Crystal	Symmetry	System	Functional	Theoretical band gap Eg [eV]	experimental value
LuPaO4	No. 166	-	HSE06 hybrid DFT	4.83	-
LaGaTeO6	No. 149	start: r²SCAN	GW (G₀W₀@r2SCAN)	5.96	-
InGaO3	R3m	-	DD-r2SCANH with spin-orbit coupling	4.18	InGaO3 (β-Ga2O3 type, C2/m): band gap = 3.3 eV (approximate)
PbHgI4	C2/m	-	HSE06 hybrid DFT	1.75	-
LiLuS2	No. 166	-	HSE06 hybrid DFT	2.97	-
Rb2K2MgP2	No. 166	-	HSE06 hybrid DFT	1.11	-
NbCuGe2	P4/nmm	-	r2SCAN meta-GGA	0.00	-
BaMn2Sb2	No. 139	-	HSE06 hybrid DFT	0.84	band gap = 0.41 eV (tetragonal ThCr2Si2-type, four-probe electrical resistivity)
Sb2O3	P21/m	-	r2SCAN+rVV10	3.08	Sb2O3 (Fd-3m): optical gap = 4.0 eV (roughly, for indirect transitions, at an unstated temperature, by optical measurements)
germanium(II) telluride	No. 166	-	HSE06 hybrid DFT	0.08	GeTe (R3m): optical gap = 0.8 eV (crystalline, approximate absorption edge, probably Burstein-shifted above the true gap)
dimercury sulfate	No. 51	-	an optimally tuned hybrid with spin-orbit coupling	4.17	-
CsGaSe3	No. 14	-	HSE06 hybrid DFT	2.73	band gap = 2.17 eV (monoclinic, one-dimensional chains with diselenide units, powder, UV/vis diffuse reflectance)
Tl2WO3(TeO3)	No. 160	-	r2SCAN meta-GGA	2.73	-
antiperovskite Fe3PdN	-	-	r2SCAN meta-GGA	0.00	-
Sr2GaNbO6	No. 87	start: r²SCAN	GW (G₀W₀@r2SCAN)	5.47	band gap = 3.8 eV (powder, diffuse reflectance)
Ag2InAlTe4	No. 82	-	HSE06 hybrid DFT	1.52	-